DFT results

PBEsol run on Sr2PtZnN (P4/mmm), on the lattice of Sr2NiZnN finished: directionally averaged bare plasma frequency = 5.228 eV, intraband plasma frequency ω_p (E ∥ ab) = 4.358 eV, Drude ħω_p (c-axis component) = 6.634 eV, ⟨ρλ⟩ (orientational average) = 11.61 10⁻¹⁶ Ω m², in-plane ρλ product = 17.15 10⁻¹⁶ Ω m², ρ_0 × λ (∥ c) = 7.054 10⁻¹⁶ Ω m²
r2SCAN run on Cu5Ga (Cmmm, orthorhombic), -1% biaxial strain in the (001) plane finished: distance from Cu to its farthest first-shell neighbor = 2.593 Å, (001) out-of-plane strain = 1.361 %
PBEsol+D3(BJ) run on Na2CdI4 (Cmmm, orthorhombic) (remark: without LO-TO splitting) finished: highest optical phonon frequency at Γ = 189 cm⁻¹
MACE-MPA-0+D3(BJ) (machine-learned potential) run on InGa2TeSe2 (P3m1, trigonal), +3.6% biaxial strain in the (0001) plane, other dimensions held (remark: without LO-TO splitting) finished: highest optical phonon frequency at Γ = 253 cm⁻¹
r2SCAN run on CuAl6Ge2 (P-62m, hexagonal) finished: V/N = 16 A^3/atom
r2SCAN run on CsGeSbI6 (P312, trigonal) finished: mean electronic dielectric constant ε_∞ = 4.413, directionally averaged long-wavelength refractive index = 2.101
WC run on FeCo2Al4 (I4/mmm) finished: DOS within ~0.2 eV of E_F = 0.458 states/eV per atom, largest atomic spin magnetic moment = 0.000 μ_B
HSE06 run on HfZrZn2 (P4/mmm) finished: V/N = 18 A^3/atom
optB88-vdW run on LuNi4Sn (F-43m, cubic) finished: V/N = 14 A^3/atom; vs experiment: volume = 14.18 Å³/atom (diffraction)
HSE06+D3(BJ) run on BiInSb2S6 (Cm), at 4 GPa finished: minimum optical phonon frequency ω_min at the Γ point (imaginary modes negative) = 60.74 cm⁻¹
HISS run on Rb2TeO3 (P321, trigonal), -0.75% biaxial strain in the (0001) plane (remark: without LO-TO splitting) finished: highest optical phonon frequency at Γ = 829 cm⁻¹
evGW0@r²SCAN run on Cs2KCo3Se6 (C2/m, monoclinic), +1.2% biaxial strain in the (100) plane finished: theoretical band gap E_g = 1.7 eV
HSE06 run on ordered Sc0.8In0.2N (Immm, orthorhombic) finished: theoretical min. direct gap = 1.886 eV
r2SCAN run on Li2YScSeS3 (Pm, monoclinic) finished: V/N = 20 A^3/atom
r2SCAN run on SrAuAs (P6_3/mmc, hexagonal) finished: bulk modulus B = 64 GPa
PBEsol run on ZnCd5Se6 (C2) finished: V/N = 24 A^3/atom